Calculated properties

PBEsol run on ordered Cd2Mg0.5Hg0.5BeTe4 in Imm2, shear strain of +1.2% between the [001] and [010] directions finished: directionally averaged hole effective mass (harmonic mean) = 0.200 mₑ, strain energy = 0.321 meV per atom, tangential stress = 0.278 GPa
MACE-MPA-0 (machine-learned potential) run on In5PBi2Sb2 in I-4m2 finished: G_VRH = 13.31 GPa, VRH Young's modulus = 36.01 GPa, elastic stiffness coefficient c11 = 63.35 GPa, elastic stiffness coefficient c12 = 24.04 GPa, elastic stiffness coefficient c13 = 35.02 GPa, elastic stiffness coefficient c33 = 51.55 GPa
LDA run on ordered AsGaS1.5Te1.5 in R3m, +1% (0001) biaxial strain (remark: doubtful: the average over energy may be far from the value at the Fermi level itself, and can even change the other way) finished: DOS within ~0.2 eV of EF = 0.134 states/eV per atom
PBEsol run on Cu2ZnTiS2Se2 in Aem2 finished: volume per atom = 19.9 A^3/atom
r²SCAN run on KBaBi in F-43m finished: conduction-band effective mass = 0.21 mₑ
r2SCAN+rVV10 run on FeGe4O4 in Ibam (remark: doubtful: two programs disagree under rev-vdW-DF2) finished: volume per atom = 15.4 A^3/atom
LDA run on Co3Ni in P63/mmc, at 8 GPa finished: DOS within ~0.2 eV of EF = 0.705 states/eV per atom, spin polarization near EF = -50.98 %, maximum atom-resolved spin moment = 1.553 μ_B
r²SCAN run on AlGaTe3 in Pmm2 finished: enthalpy of formation = -0.47 eV per atom
PBEsol run on AgCu in P4/mmm, -1% uniaxial strain along [100] (remark: doubtful) finished: average Fermi velocity = 11.54 10⁵ m/s, stress along the uniaxial loading direction (positive for tension) = -0.731 GPa
PBEsol+D3(BJ) run on C20H12As4S4 in C2/c finished: directionally averaged hole effective mass (harmonic mean) = 3.428 mₑ
LDA run on A15 Nb3Pt finished: DOS within ~0.2 eV of EF = 1.303 states/eV per atom
PBEsol run on YAu5Al2 in I4/mmm finished: volume per atom = 17.6 A^3/atom
PET-OMat-S (machine-learned potential) run on SnGe in F-43m (remark: without LO-TO splitting) finished: top zone-centre optical mode = 221 cm^-1
r²SCAN run on Ca2BiI in Imma finished: directionally averaged hole effective mass (harmonic mean) = 0.275 mₑ, relative energy vs. R-3m ordering = 34.59 meV per atom
r²SCAN run on ordered Cd0.25Mg0.75S0.625Te0.375 in P3m1, +0.5% (0001) biaxial strain finished: volume per atom = 27.2 A^3/atom
TASK run on MnAlPb in P4/nmm finished: DOS within ~0.2 eV of EF = 0.434 states/eV per atom, spin polarization near EF = -42.66 %, maximum atom-resolved spin moment = 3.492 μ_B
r²SCAN run on LiZrPdTl in P-43m finished: enthalpy of formation = -0.39 eV per atom
PBEsol run on stannite copper manganese tin sulfide in I-42m, +1% [001] uniaxial strain, lateral dimensions fixed finished: net magnetic moment μ = 0.60 μB/atom [experiment: unstrained Cu2MnSnS4 (I-42m): saturation moment per atom = 0.5875 μB (in a saturating field, 1.4 K, vibrating-sample magnetometry)]
PBEsol+DMFT run on manganese(II) telluride (MnTe) in F-43m, +1.5% (111) biaxial strain finished: largest local d moment surviving at long times in the paramagnet = 4.274 μ_B, largest instantaneous d-electron local moment = 4.330 μ_B
PET-OMAD-S (machine-learned potential) run on hP12-tungsten diboride finished: G_VRH = 205.7 GPa, VRH Young's modulus = 504.8 GPa, elastic stiffness coefficient c11 = 548.0 GPa, elastic stiffness coefficient c12 = 148.6 GPa, elastic stiffness coefficient c13 = 186.5 GPa, elastic stiffness coefficient c33 = 651.7 GPa
r²SCAN run on Cd2Sn2ZnSe5 in R3m, at 4.5 GPa finished: volumetric strain = -5.911 %
PBEsol run on BaCrO4 in I41/a, -1.5% uniaxial strain along [100], other dimensions held (remark: doubtful) finished: directionally averaged hole effective mass (harmonic mean) = 2.192 mₑ
HISS run on NiPd2Sn4 in Cm finished: DOS within ~0.2 eV of EF = 0.279 states/eV per atom
r²SCAN run on ordered Cs2Cd0.5Zn0.5Ge in C2/m, +1.5% (001) biaxial strain finished: volume per atom = 40.9 A^3/atom
SevenNet-l3i5 (machine-learned potential) run on SmIn2O4Cl in P4/mmm finished: elastic stiffness coefficient c11 = 173.0 GPa, elastic stiffness coefficient c12 = 57.00 GPa, elastic stiffness coefficient c13 = 17.04 GPa, elastic stiffness coefficient c33 = 74.15 GPa, elastic stiffness coefficient c44 = -47.72 GPa
r2SCAN+SOC run on ordered Pt3In0.5Al0.5 in P4/mmm finished: DOS within ~0.2 eV of EF = 0.667 states/eV per atom
HSE06 run on ordered Cs0.5K0.5GeSb in P3m1 finished: computed Eg^dir = 0.593 eV, median photon energy hν for optical transitions = 3.315 eV
PBEsol+DMFT run on TaWCo6 in Pmm2, -1% biaxial strain in the (001) plane finished: computed energy band gap = 0.00 eV
SevenNet-0+D3(BJ) (machine-learned potential) run on CdInBiTe in R3m finished: lowest zone-center optical phonon frequency (negative if imaginary) = 28.80 cm^-1
HSE06 run on K5HF4 in R-3m finished: computed energy band gap = 4.66 eV
PBEsol run on LaZnSi in P-6m2 finished: cell parameter a = 4.178 Å, cell length c = 4.320 Å, crystal density = 5.908 g cm⁻³, mean nearest-neighbour (NN) spacing = 2.688 Å
MS2 run on ScAg3As2O8 in C2/m (remark: doubtful) finished: directionally averaged hole effective mass (harmonic mean) = 3.734 mₑ